Calculated properties

Compound  Symmetry  Case  measured  Method  Remark  Result
ordered InP0.5Sb0.5  R3m, no. 160  -  -  PET-MAD-S 1.6 (machine-learned potential)  -  shear modulus (Hill average) 23.23 GPa; Young's modulus (Hill average) 60.58 GPa; elastic constant C11 84.71 GPa; elastic constant C12 34.43 GPa; elastic constant C13 31.93 GPa; elastic constant C33 97.77 GPa
Mg2Cd3Zn3O8  P3m1, no. 156  -  -  SevenNet-0 (machine-learned potential)  -  shear modulus (Hill average) 28.27 GPa; Young's modulus (Hill average) 77.96 GPa; elastic constant C11 144.1 GPa; elastic constant C12 85.65 GPa; elastic constant C13 83.86 GPa; elastic constant C33 174.7 GPa
HfPtS4  P3m1, no. 156  -  -  r2SCAN+D3(BJ)  -  shear modulus (Hill average) 27.26 GPa; Young's modulus (Hill average) 67.98 GPa; elastic constant C11 171.4 GPa; elastic constant C12 42.91 GPa; elastic constant C13 13.82 GPa
Ca2ZrPbO6  P4/mmm, no. 123  -  -  DFT-PBE  -  shear modulus (Hill average) 65.31 GPa; Young's modulus (Hill average) 169.0 GPa; elastic constant C11 221.3 GPa; elastic constant C12 121.5 GPa; elastic constant C13 68.88 GPa
WTi3Si4  Pm, no. 6  -  -  MACE-MPA-0 (machine-learned potential)  -  shear modulus (Hill average) 87.82 GPa; Young's modulus (Hill average) 223.4 GPa
wurtzite SiGe  P63mc  -  -  DFT (LDA)  -  shear modulus (Hill average) 61.76 GPa; Young's modulus (Hill average) 149.5 GPa; energy relative to the P-6m2 structure 5.00 meV/atom; Poisson's ratio (Hill average) 0.210; Vickers hardness (empirical estimate) 9.325 GPa
AgCd  Pm-3m  -  -  PET-OMat-S (machine-learned potential)  -  shear modulus (Hill average) 16.35 GPa; Young's modulus (Hill average) 45.56 GPa; elastic constant C11 74.99 GPa; elastic constant C12 69.47 GPa; elastic constant C44 42.18 GPa; Poisson's ratio (Hill average) 0.394
BaSrW2O6  Fm-3m, no. 225  -  -  PET-OMat-S (machine-learned potential)  -  shear modulus (Hill average) 59.39 GPa; Young's modulus (Hill average) 157.5 GPa; elastic constant C11 249.6 GPa; elastic constant C12 101.1 GPa; elastic constant C44 51.12 GPa; Poisson's ratio (Hill average) 0.326
B4SbP3  P-43m, no. 215  -  -  DFT-PBEsol  -  shear modulus (Hill average) 132.9 GPa; Young's modulus (Hill average) 306.9 GPa; elastic constant C11 290.9 GPa; elastic constant C12 76.81 GPa; elastic constant C44 153.6 GPa
Ni2ZnSi  Fm-3m, no. 225  on the lattice of Ni2ZnGe  -  PET-OMat-S (machine-learned potential)  -  shear modulus (Hill average) 27.91 GPa; Young's modulus (Hill average) 77.87 GPa; elastic constant C11 142.3 GPa; elastic constant C12 114.3 GPa; elastic constant C44 44.20 GPa; Poisson's ratio (Hill average) 0.395
ordered GeS0.5Se0.5  P4/mmm, no. 123  -  -  DFT (LDA)  -  shear modulus (Hill average) 52.64 GPa; Young's modulus (Hill average) 126.8 GPa; Poisson's ratio (Hill average) 0.204; longitudinal speed of sound in a polycrystal 5.231 km/s; transverse speed of sound in a polycrystal 3.188 km/s; elastic Debye temperature 382.8 K
Al2TaNbO8  I-4, no. 82  -  -  MACE-MPA-0 (machine-learned potential)  -  shear modulus (Hill average) 55.67 GPa; Young's modulus (Hill average) 152.6 GPa; Poisson's ratio (Hill average) 0.370; longitudinal speed of sound in a polycrystal 6.553 km/s; transverse speed of sound in a polycrystal 2.974 km/s; elastic Debye temperature 463.0 K
InGaAl2S6  R3  -  -  MACE-MPA-0 (machine-learned potential)  -  shear modulus (Hill average) 33.50 GPa; Young's modulus (Hill average) 88.98 GPa; elastic constant C11 142.6 GPa; elastic constant C12 72.73 GPa; elastic constant C13 50.57 GPa; elastic constant C33 144.2 GPa
GaBPAs  R3m  -  -  MACE-MPA-0 (machine-learned potential)  -  shear modulus (Hill average) 47.92 GPa; Young's modulus (Hill average) 122.0 GPa; elastic constant C11 159.1 GPa; elastic constant C12 56.79 GPa; elastic constant C13 42.69 GPa; elastic constant C33 203.9 GPa
zinc telluride (ZnTe)  -  -  shear modulus = 23 GPa (polycrystal, 298 K), Young's modulus = 61.1 GPa, C11 = 73.7 GPa, C12 = 40.9 GPa (cubic), C44 = 31.3 GPa (298 K)  DFT-PBEsol  -  shear modulus (Hill average) 24.46 GPa; Young's modulus (Hill average) 63.26 GPa; elastic constant C11 72.10 GPa; elastic constant C12 40.35 GPa; elastic constant C44 32.69 GPa
wurtzite gallium antimonide  P6_3mc, no. 186  -  GaSb (F-43m): Young's modulus = 85 GPa (polycrystal, 298 K); GaSb (phase not stated): shear modulus = 34.2 GPa (isotropic average)  DFT-PBEsol  -  shear modulus (Hill average) 30.03 GPa; Young's modulus (Hill average) 75.23 GPa; elastic constant C11 95.57 GPa; elastic constant C12 33.19 GPa; elastic constant C13 22.56 GPa; elastic constant C33 108.4 GPa
Rh2NiCu2Al5  C2/m, no. 12  -  -  SevenNet-0 (machine-learned potential)  -  shear modulus (Hill average) 32.47 GPa; Young's modulus (Hill average) 90.05 GPa
ordered Sc0.75Ga0.25N  P4/mmm, no. 123  on the lattice of Sc3InN4  -  DFT (r2SCAN)  -  shear modulus (Hill average) 127.4 GPa; Young's modulus (Hill average) 301.7 GPa; elastic constant C11 370.1 GPa; elastic constant C12 15.44 GPa; elastic constant C13 104.3 GPa
NaVOH3  P-1  -  -  PET-OMat-S (machine-learned potential)  not the ground state  shear modulus (Hill average) 26.38 GPa; Young's modulus (Hill average) 65.35 GPa
Pb3C2Ge  Pm, no. 6  -  -  PET-OMat-S (machine-learned potential)  -  shear modulus (Hill average) 30.53 GPa; Young's modulus (Hill average) 77.65 GPa
Mg2PBr  P3m1, no. 156  -  -  PET-MAD-S 1.6 (machine-learned potential)  -  shear modulus (Hill average) 21.84 GPa; Young's modulus (Hill average) 57.27 GPa; elastic constant C11 98.26 GPa; elastic constant C12 29.49 GPa; elastic constant C13 23.72 GPa; elastic constant C33 104.3 GPa
Sr2HfZrO6  Pmm2, no. 25  -  -  MACE-MPA-0 (machine-learned potential)  -  shear modulus (Hill average) 59.91 GPa; Young's modulus (Hill average) 157.5 GPa
InAlO3  R-3c, no. 167  -  -  MACE-MPA-0+D3(BJ) (machine-learned potential)  -  shear modulus (Hill average) 56.21 GPa; Young's modulus (Hill average) 153.4 GPa; elastic constant C11 303.9 GPa; elastic constant C12 246.0 GPa; elastic constant C13 89.62 GPa; elastic constant C33 282.6 GPa
Pt2Ir2SiGe3  Pm  -  -  PET-OMat-S (machine-learned potential)  -  shear modulus (Hill average) 72.48 GPa; Young's modulus (Hill average) 189.7 GPa; Poisson's ratio (Hill average) 0.309; longitudinal speed of sound in a polycrystal 4.458 km/s; transverse speed of sound in a polycrystal 2.344 km/s; elastic Debye temperature 309.3 K